Calculated properties

Formula & Symmetry & Functional & Result & experiment \\
\hline
B1 Mn1 W1 & Fmmm & DFT (r2SCAN) & largest atomic moment 2.97 μB; magnetisation 0.00 T; size of the spin polarisation at Fermi level 0.00 %; lead of parallel spins over the best other order -97 meV per magnetic atom & - \\
BeSiN2 & Pmc21 & an optimally tuned hybrid (PBE-based) & calculated excess of the least direct gap over the band gap, by the optimally tuned hybrid 0.61 eV; tuned share of exact exchange at short range 29.6 %; spread of the Wannier function that it's tuned on 1.22 Å² & - \\
beta-dimolybdenum nitride & - & r²SCAN+DMFT at 600 K with a fixed double counting, paramagnetic & paramagnet's gap by DMFT 0.0 eV; mass enhancement by DMFT 1.12; electronic heat capacity coefficient γ by DMFT, per formula unit 5.2 mJ/(mol K²); largest instantaneous local moment along one axis by DMFT 1.72 μB; paramagnet's largest lasting local moment along one axis by DMFT 0.11 μB & Mo2N (phase not stated): band gap 0 eV (a metal, no gap) \\
Ir1 Ni1 Y2 & P2₁/m & DFT (r2SCAN) & net magnetic moment 0.00 μB/atom & - \\
Ba10 Ca2 K2 Ni7 O27 & C2 & DFT (r2SCAN) & calculated band gap 0.00 eV & - \\
Cu2 Ru1 Te3 & Pm & r²SCAN+rVV10 & volume 20.4 Å³/atom & - \\
TiGeO3 & R-3 & r²SCAN+rVV10 & volume 13.8 Å³/atom & - \\
Bi2SnS5 & Pnma & r²SCAN+rVV10 & calculated band gap 1.13 eV & - \\
Au2SnMoS6 & Pm & r²SCAN+rVV10 & net magnetic moment 0.00 μB/atom & - \\
lithium iron(III) pyrophosphate (LiFeP₂O₇) & P1̄ & r²SCAN+U & volume 9.3 Å³/atom & LiFeP2O7 (P21): volume 11.51 Å³/atom (diffraction) \\
PbS & P63/mmc & r²SCAN+rVV10 & shear modulus 28 GPa; Young's modulus 72 GPa & PbS (galena, Fm-3m): shear modulus 32.6 GPa, Young's modulus 83.3 GPa (isotropic mean value for mineral) \\
C₁₆H₂O₆N₁₆Se₁₈S₂ & P1̄ & G0W0 from r²SCAN & calculated excess of the least direct gap over the band gap by G0W0, before the exciton 0.00 eV & - \\